First-principles data

Compound & Symmetry & Case & Functional & Remark & Result & experiment \\
\hline
A15 Zr3Sn & Pm-3n & - & SevenNet-0 (machine-learned potential) & without LO-TO splitting & ω_max(Γ) 171 cm⁻¹ & - \\
In4Se3S & P3m1 & - & PET-OMAD-S+D3(BJ) (machine-learned potential) & - & atomic volume 26.8 Å3/atom & - \\
FeBiO3 & R3c & biaxial ε_∥ = +2%, (10-10) plane & SevenNet-l3i5 (machine-learned potential) & - & atomic volume 13.2 Å3/atom & unstrained FeBiO3 (R3c): volume = 12.36 Å³/atom (296 K, diffraction) \\
TiWN2 & P3m1 & - & PET-OMat-S (machine-learned potential) & - & atomic volume 10.1 Å3/atom & - \\
NbAsO5 & P4/nmm & under uniaxial strain of +2% in the [110] direction & PBE & - & lattice constant a 6.808 Å; length of lattice vector c 4.117 Å; ρ 4.314 g cm⁻³; mean nearest-neighbour distance 1.727 Å; shortest bond length from O to its first coordination sphere 1.706 Å; longest center-to-vertex distance in the O coordination polyhedron 1.779 Å & - \\
BiIn3Ag3Sb & Pm & - & PET-MAD-S 1.6 (machine-learned potential) & - & enthalpy of formation 0.04 eV/atom & - \\
Pt4FeDy & P-6m2 & - & PET-OMat-S (machine-learned potential) & - & enthalpy of formation -0.57 eV/atom & - \\
Mg3Ag2CuY3 & Amm2 & - & r2SCAN & - & enthalpy of formation -0.07 eV/atom & - \\
chalcopyrite AgInS2 & I-42d & -3% biaxial strain in the (110) plane & r2SCAN & - & hole effective mass (harmonic mean over directions) 0.403 m_0; E_strained − E_unstrained 10.94 meV atom⁻¹; average in-plane stress (σ_xx + σ_yy)/2 (tensile > 0) -2.337 GPa & - \\
Cu2CaSrO4 & P4/mmm & - & SevenNet-l3i5 (machine-learned potential) & - & bulk modulus B 114 GPa & - \\
GaAl2InO6 & R3 & - & PBEsol & - & enthalpy of formation -2.39 eV/atom & - \\
Hf2CaPbO6 & Pmm2 & - & SevenNet-0 (machine-learned potential) & - & atomic volume 14.3 Å3/atom & - \\
ZrCoBi & F-43m & +1.5% biaxial strain in the (110) plane & PBE & doubtful & average electron effective mass 1.73 m_0 & - \\
Cs2Ge2Cl3Br3 & P-4m2 & P = 0.5 GPa & PBE & - & lattice constant a 5.456 Å; length of lattice vector c 10.88 Å; ρ 3.882 g cm⁻³; mean nearest-neighbour distance 2.927 Å; shortest bond length from Cs to its first coordination sphere 3.792 Å; longest center-to-vertex distance in the Cs coordination polyhedron 3.913 Å & - \\
NbHfN2 & P-3m1 & - & LAK & doubtful & DOS near E_F (about ±0.2 eV) 0.191 states/eV per atom & - \\
CoW2B2 & Immm & - & PBEsol & - & lattice constant a 3.164 Å; unit-cell edge length b 4.528 Å; length of lattice vector c 7.049 Å; ρ 14.74 g cm⁻³; mean nearest-neighbour distance 2.093 Å; shortest bond length from W to its first coordination sphere 2.323 Å & a = 3.177 Å (quoted experimental cell, on the paper's own axes) \\
Ga2NP & P-3m1 & - & LDA & - & DOS near E_F (about ±0.2 eV) 0.315 states/eV per atom; Fermi-surface average of v_F 9.473 10⁵ m/s & - \\
ZnPbSSe & P3m1 & - & PBEsol & - & lowest Γ-point phonon frequency excluding acoustic modes (imaginary reported as negative) 25.21 cm⁻¹; mean clamped-ion dielectric constant 8.206 & - \\
CoAs & P63mc & - & PBEsol & - & bulk modulus B 127 GPa & CoAs (MnP-type orthorhombic, Pnma): bulk modulus = 123 GPa (high-pressure diffraction) \\
MgZnSi2O6 & R3 & - & PBEsol & without LO-TO splitting & ω_max(Γ) 770 cm⁻¹ & - \\
InSn2 & P2 & - & PBEsol & doubtful & DOS near E_F (about ±0.4 eV) 0.522 states/eV per atom & - \\
zinc-blende GaSb & F-43m & on the lattice of AlSb & PBE & - & mean nearest-neighbour distance 2.695 Å; Ga-site bond length averaged over the 4 nearest neighbours 2.695 Å & - \\
chalcopyrite CuGaSe2 & I-42d & at 6 GPa & PBE & - & atomic volume 21.6 Å3/atom & CuGaSe2 (I-42d) at ambient pressure: volume = 21.76 Å³/atom (293 K, diffraction) \\
AuHf2 & I4/mmm & biaxial ε_∥ = -0.75%, (001) plane & PET-MAD-S 1.6 (machine-learned potential) & without LO-TO splitting & ω_max(Γ) 155 cm⁻¹ & - \\
FeW & Cmmm & under uniaxial strain of -1% in the [001] direction & EAM (force field) & - & atomic volume 13.8 Å3/atom & - \\
InAl2PAs2 & Imm2 & - & HSE06@PBE & - & calculated energy band gap 2.02 eV & - \\
NiVHfSi2 & I-4m2 & keeping the HfTiNiSi2 lattice & PBEsol & - & DOS near E_F (about ±0.2 eV) 0.993 states/eV per atom; spin polarisation in the vicinity of the Fermi level -9.18 %; max. atomic spin moment m_s 0.252 Bohr magnetons & - \\
ScCuRbN2 & P-4m2 & under uniaxial strain of +2% in the [100] direction & SevenNet-l3i5 (machine-learned potential) & - & atomic volume 19.3 Å3/atom & - \\
In3N2Sb & I-4m2 & - & MACE-MPA-0 (machine-learned potential) & - & elastic stiffness constant C44 6.74 GPa; ν_VRH 0.432; longitudinal sound speed in the polycrystalline material 3.542 km s⁻¹; polycrystalline shear wave velocity 1.227 km s⁻¹; θ_D from the mean sound velocity 149.6 K & - \\
Al5GaP6 & Cm & biaxial ε_∥ = +2%, (100) plane & PBEsol & - & calculated smallest direct gap 1.620 eV & - \\
Sn2ZrS6 & - & 2D slab & PBEsol & - & lattice constant a 3.633 Å; unit-cell edge length b 19.02 Å; mean nearest-neighbour distance 2.553 Å; geometric thickness (center to center of the outermost atoms) 2.974 Å & - \\
W2ThLaB8 & Amm2 & - & PBEsol & - & calculated energy band gap 0.00 eV & - \\